triclinic CuCrCl$_{3}$Br in #1; r²SCAN (remark: not the ground state); ΔH$_{f}$: -0.97 eV per atom
tetragonal Ti$_{4}$Ag$_{3}$AuCd$_{8}$ in #139; MACE-MPA-0 (machine-learned potential); ΔH$_{f}$: 0.03 eV per atom
monoclinic ScInO$_{3}$ in #10; HSE (remark: doubtful: it includes the strain energy of another functional's geometry); ΔH$_{f}$: -2.41 eV per atom
rhombohedral InSnPS$_{6}$ in #146; LAK (remark: doubtful: it includes the strain energy of another functional's geometry); ΔH$_{f}$: -0.32 eV per atom
cubic germanium(IV) sulfide (GeS$_{2}$) in #205; DFT-LDA (remark: doubtful: it includes the strain energy of another functional's geometry); ΔH$_{f}$: -0.12 eV per atom [lab value: GeS2 (P21/c): formation enthalpy = -125 kJ/mol (at 298 K, by fluorine bomb calorimetry)]
Sr4SeTe3 in Cmmm; PET-MAD-S 1.6 (machine-learned potential); ΔH$_{f}$: -2.14 eV per atom
tetragonal Yb$_{2}$NiPdSb$_{2}$ in #115; AM05 (remark: doubtful: it includes the strain energy of another functional's geometry); ΔH$_{f}$: -0.79 eV per atom
monoclinic ordered Ta$_{0.5}$Nb$_{0.5}$S$_{2}$ in #10; r2SCAN+rVV10; ΔH$_{f}$: -1.25 eV per atom
TaTiRu2 in P4/mmm; LAK (remark: doubtful: it includes the strain energy of another functional's geometry); ΔH$_{f}$: -0.65 eV per atom
monoclinic ordered LaTa$_{0.5}$Nb$_{0.5}$N$_{2}$O in #6; HSE; ΔH$_{f}$: -2.02 eV per atom
tetragonal Y$_{2}$Ga$_{2}$Ge$_{2}$N in #139; PET-OMAD-S (machine-learned potential); ΔH$_{f}$: -0.60 eV per atom
hexagonal ZrVS$_{2}$Se$_{2}$ in #187; HSE06+D3(BJ); ΔH$_{f}$: -1.12 eV per atom
orthorhombic ZrInSn in #63; BEEF-vdW (remark: doubtful: it includes the strain energy of another functional's geometry); ΔH$_{f}$: -0.30 eV per atom
trigonal AuCo$_{2}$InSn$_{4}$ in #164; r²SCAN; ΔH$_{f}$: 0.01 eV per atom
Mo3AlC2 in P63/mmc; PET-OMat-S (machine-learned potential); ΔH$_{f}$: -0.11 eV per atom
monoclinic KSb in #14; r²SCAN; ΔH$_{f}$: -0.58 eV per atom [lab value: formation enthalpy = -82.42 kJ/mol (298.15 K, National Bureau of Standards selected value)]